DFT results

With GGA-PBE, we obtain for CeO (Fm-3m) (biaxial ε∥ = -0.5%, (111) plane) (remark: doubtful) a density of states within about 0.2 eV of the Fermi level of 2.508 states/eV per atom.
Calculations on InTi3 (P6_3/mmc) (in the Ti3Al lattice) with LDA (remark: doubtful) yield a density of states within about 0.2 eV of the Fermi level of 0.788 states/eV per atom.
Calculations on AlI2Pb2Pt3 (Imm2) with LDA yield a density of states within about 0.2 eV of the Fermi level of 0.385 states/eV per atom.
With LDA, we obtain for NiAs-type CrAs (P63/mmc) a density of states within about 0.2 eV of the Fermi level of 0.731 states/eV per atom, a mean Fermi velocity of 3.075 10⁵ m/s, a spin polarisation near the Fermi level of 18.11 % and a largest spin moment on one atom of 2.012 μB. Experiment gives CrAs (orthorhombic MnP-type, Pnma) an ordered moment of 1.7 μB (powder, for Cr, neutron diffraction).